{"formula": "Ba₈Sb₄OH₂", "sg": "I4/mmm", "case": "+2.4% biaxial strain parallel to (001), zero out-of-plane strain", "xc": "RPBE", "calculated minimum direct band gap [eV]": 1.051}
{"formula": "thallium monofluoride", "sg": "Pm3̄m", "xc": "r2SCAN meta-GGA", "calculated minimum direct band gap [eV]": 2.195}
{"formula": "TiNbCrN₃", "sg": "P3m1", "xc": "GGA-PBEsol", "ρ [g/cc]": 6.898, "nearest-neighbor distance averaged over all atoms [Å]": 2.087, "lattice parameter a [Å]": 3.005, "length of lattice vector c [Å]": 7.228, "mean bond length between the Cr site and its 6 nearest neighbours [Å]": 2.056}
{"formula": "TaMoIrCo₅", "sg": "Amm2", "case": "(001) biaxial strain, ε = +2%", "xc": "SevenNet-0 (machine-learned potential)", "E_strained − E_unstrained [meV atom⁻¹]": 8.471, "average in-plane normal stress (+ tensile, − compressive) [GPa]": 5.297}
{"formula": "La3Ru8B6", "sg": "Fmmm", "case": "+3.6% shear strain between [100] and [001]", "xc": "GGA-PBE", "electronic density of states near the Fermi level (within about 0.4 eV) [states/eV per atom]": 0.695, "E_strained − E_unstrained [meV atom⁻¹]": 4.070, "shear stress [GPa]": 2.687}
{"formula": "LaBiAl₂O₆", "sg": "I4̄2m", "case": "(001) biaxial strain, ε = +2.4%", "xc": "r2SCAN meta-GGA", "lattice parameter a [Å]": 5.453, "length of lattice vector c [Å]": 7.472, "ρ [g/cc]": 7.442, "nearest-neighbor distance averaged over all atoms [Å]": 2.024, "shortest O nearest-neighbour distance [Å]": 1.868, "longest O–X distance (X = first-shell neighbor) [Å]": 1.949}
{"formula": "BiF3", "sg": "P63/mmc", "xc": "GGA-PBE", "volume per atom [Å³/atom]": 13, "expt.": "BiF3 (Fm-3m): volume 12.09 Å³/atom (295 K, diffraction)"}
{"formula": "ditantalum pentoxide", "sg": "Cmmm", "case": "uniaxial [001] strain of -1.5%", "xc": "RPBE", "E_strained − E_unstrained [meV atom⁻¹]": 7.445, "uniaxial stress (tension positive) [GPa]": -11.05}
{"formula": "Sc₄In₃YN₈", "sg": "Pm", "case": "(001) biaxial strain, ε = +1.6%", "xc": "r2SCAN meta-GGA", "lattice parameter a [Å]": 5.764, "lattice parameter b [Å]": 3.331, "length of lattice vector c [Å]": 10.69, "ρ [g/cc]": 5.960, "nearest-neighbor distance averaged over all atoms [Å]": 2.294, "shortest In nearest-neighbour distance [Å]": 2.287}
{"formula": "MnGaAl₃O₇", "sg": "Cmme", "xc": "PBE+U", "volume per atom [Å³/atom]": 12}
{"formula": "MnCoO2", "sg": "I41/amd", "xc": "GGA-PBE", "ρ [g/cc]": 6.056, "nearest-neighbor distance averaged over all atoms [Å]": 2.095, "lattice parameter a [Å]": 4.352, "length of lattice vector c [Å]": 8.448, "mean bond length between the Co site and its 6 nearest neighbours [Å]": 2.166}
{"formula": "gray selenium (Se)", "xc": "DFT-LDA", "orientationally averaged effective hole mass (harmonic average) [m_0]": 0.221, "expt.": "hole mass 1.4 m_e (trigonal, density-of-states)"}
{"formula": "ordered Mg₂Ge₀.₅Si₀.₅O₄", "sg": "P3m1", "case": "uniaxial [0001] strain of +1.6%", "xc": "rigid-ion Morse (force field)", "E_strained − E_unstrained [meV atom⁻¹]": 2.414, "uniaxial stress (tension positive) [GPa]": 4.395}
{"formula": "OsPBi", "sg": "Pmn2₁", "xc": "GGA-PBE", "volume per atom [Å³/atom]": 20}
{"formula": "MgAgZn₂", "sg": "Fm3̄m", "xc": "DFT-LDA", "calculated bandgap [eV]": 0.0}
{"formula": "ordered Sn₀.₆₂₅Ge₀.₃₇₅", "sg": "Cm", "case": "ordered Cm structure with 62% unlike-atom pairs", "xc": "MACE-MPA-0 (machine-learned potential)", "heat of formation [eV atom⁻¹]": 0.0}